Simulation summary

| compound | case | theory | Eg (PBEsol+U+V) [eV] | experiment |
|---|---|---|---|---|
| CoAl2O4 spinel | element: Co | PBEsol+U+V (U and V by linear response) | 4.52 | CoAl2O4 (Fd-3m): band gap = 3.9 eV (powder, nanostructure, diffuse reflectance) |